Computed values

GAM predicts that ordered Ba₂Sb₀.₅As₀.₅ (Cmcm, no. 63) has a density of states within about 0.4 eV of the Fermi energy of 0.631 states/eV per atom. HSE06+D3(BJ) gives MoBr6 (P-31m) a calculated VBM–CBM gap of 0.71 eV. PET-OMAD-S (machine-learned potential) gives Hf2SnSb3 (P-4m2) (+1.5% biaxial strain in the (100) plane) a volume of 23.6 Å3/atom. PBEsol+DMFT gives FeNi7 (Fm-3m) (on the lattice of FePd7) a largest lasting magnetic moment of any d shell in the paramagnetic regime of 2.957 μB and a largest instantaneous d-shell moment m_inst of 3.057 μB. PBEsol gives ordered GaP₀.₆As₀.₄ (Cm, no. 8) (at 2 GPa) a volume of 20.6 Å3/atom. HSE06 gives germanium(IV) selenide (P4₁2₁2, no. 92) a lowest q = 0 optical phonon frequency ν_opt (minus sign if imaginary) of 30.65 cm⁻¹. WC predicts that wurtzite zinc monoselenide (+3.6% shear, axes [112̄0] and [11̄00]) has a ΔE vs. the undeformed cell of 2.043 meV atom⁻¹ and a shearing stress (τ) of 0.808 GPa. r²SCAN gives Pd₃Zn (I4/mmm, no. 139) a volume of 14.5 Å3/atom. MACE-MPA-0 (machine-learned potential) predicts that KScMnCl6 (P312) (remark: doubtful: it relaxed to a cell whose proportions differ from the given one's by over 8%) has an E_f of -1.87 eV per atom. PBEsol gives TlHPbF6 (P1) an incompressibility of 17 GPa. PBEsol gives Sc₄NiCu₃ (P4/mmm, no. 123) (remark: without LO-TO splitting) a top zone-centre optical mode of 256 cm⁻¹. r²SCAN gives ordered Cd₀.₅Hg₀.₅Se (R3m, no. 160) a volume of 29.2 Å3/atom. PBEsol gives HfSn₂ (Cmcm, no. 63) ((001)-plane biaxial strain: -1.5%) (remark: without LO-TO splitting) a top zone-centre optical mode of 178 cm⁻¹. r²SCAN predicts that NbTiGe (I4/mmm, no. 139) has a ρph(300 K) in the ab plane of 19.86 micro-ohm cm, a ρc (phonon-limited, 300 K) of 56.53 micro-ohm cm, a total EPC strength λ of 0.317 and an electron mean free path (EMFP) at 300 K of 6.109 nm. HSE06 gives Ba₄AuZn (P4/mmm, no. 123) (cell parameters taken from Ba₄CuZn) a lowest q = 0 optical phonon frequency ν_opt (minus sign if imaginary) of 20.96 cm⁻¹. HSE06 predicts that SrMo₂Si₂C (P4/mmm, no. 123) has an E_f of -0.29 eV per atom. r²SCAN predicts that K₂CdSnS₄ (I4̄2m, no. 121) ((110)-plane biaxial strain: +0.5%) has a volume of 25.9 Å3/atom. PBEsol predicts that Te₂SeSO₈ (Cm, no. 8) ((010)-plane biaxial strain: +2%) (remark: without LO-TO splitting) has a top zone-centre optical mode of 937 cm⁻¹. r²SCAN+rVV10 predicts that LuHAt₂ (P6₃/mmc, no. 194) has a calculated lowest direct band-gap energy E_dir of 3.206 eV. r²SCAN gives AlB₂N₃ (Imm2, no. 44) (-1% [010] uniaxial strain) a lattice parameter a of 2.724 Å, a unit-cell parameter b of 8.094 Å, a cell parameter along the c axis of 3.931 Å, a mass density of 3.473 g/cm^3, an average nearest-neighbor distance of 1.608 Å and a distance from aluminum to the closest atom in its first coordination shell of 1.818 Å. PBEsol+SOC predicts that V₂MoRu (Fm3̄m, no. 225) has a density of states within about 0.2 eV of the Fermi energy of 0.502 states/eV per atom. LDA gives ferroelectric orthorhombic hafnium(IV) oxide a calculated VBM–CBM gap of 4.28 eV. Experimentally, HfO2 (phase not stated) has a band gap of 6.0 eV (gate dielectric). r²SCAN gives ordered Sn₀.₂₅Si₀.₇₅ (P3̄m1, no. 164) (at 1.5 GPa) a volume of 23.0 Å3/atom. TM gives InTeS (Cmcm, no. 63) (at 1.5 GPa) a volume of 25.1 Å3/atom. PBEsol predicts that V3Si2Ge4 (C2) has an E_f of -0.35 eV per atom. vdW-DF3-opt1 gives Zn₂Si (Fm3̄m, no. 225) an incompressibility of 80 GPa. HISS+SOC gives ScNaS₂ (R3̄m, no. 166) a calculated VBM–CBM gap of 2.69 eV. r²SCAN predicts that BaZrN₂ (P4/nmm, no. 129) (at 12 GPa) has a calculated VBM–CBM gap of 1.33 eV. In experiments on BaZrN2 (P4/nmm) at ambient pressure, the band gap is 1.97 eV (polycrystal, optical absorption edge). r²SCAN+D3(BJ)-ATM gives RbScS2O8 (P-3m1) a volume of 15.6 Å3/atom. r²SCAN gives MgTi₅ (P6̄m2, no. 187) (at 10 GPa) a volume change of -8.393 %. PBEsol gives SrIrGe2 (R-3m) (+2.25% biaxial strain in the (0001) plane, other dimensions held) a density of states within about 0.2 eV of the Fermi energy of 0.699 states/eV per atom, an average Fermi velocity of 3.926 10⁵ m/s, a ΔE vs. the undeformed cell of 16.58 meV atom⁻¹ and an average in-plane normal stress (+ tensile, − compressive) of 5.421 GPa. HSE06 gives K₄NiP₂S₈ (P1̄, no. 2) a lowest q = 0 optical phonon frequency ν_opt (minus sign if imaginary) of 37.48 cm⁻¹.